Computed values

With PBE, we obtain for SnO2 (C2/m) a volume of 14.5 Å³/atom. In experiments on SnO2 (P42/mnm), the volume is 11.91 Å³/atom (diffraction).

With HSE06@PBE, we obtain for ferroelectric orthorhombic HfO2 (+2% axial strain along [100] at fixed cross-section) a computed band gap of 6.28 eV. In the lab, unstrained HfO2 (phase not stated) shows a band gap of 5.68 eV.

Calculations on SnTa3CGe3 (No. 8) with r2SCAN yield a volume of 16.2 Å³/atom.

Calculations on Sr2HfTiO6 (No. 123) (-1% strain applied along the [100] axis) with PET-OMat-S (machine-learned potential) yield an energy relative to the unstrained cell of 0.997 meV/atom and a uniaxial stress, positive in tension of -2.454 GPa.

Calculations on ilmenite CoSnO3 (No. 148) (at the lattice parameters of MnSnO3) with PBEsol+U yield a largest spin moment on one atom of 2.701 μB.

With SevenNet-0 (machine-learned potential), we obtain for ordered Hf0.25Ti0.75Si (No. 6) a volume of 15.6 Å³/atom.

With PBEsol, we obtain for In3Al4P3As4 (R3m) (+0.8% biaxial strain in the (0001) plane) an electron effective mass of 0.08 m_e.

With PBEsol, we obtain for ScV2N2Br (No. 187) (remark: without LO-TO splitting) a highest zone-center phonon of 532 cm-1.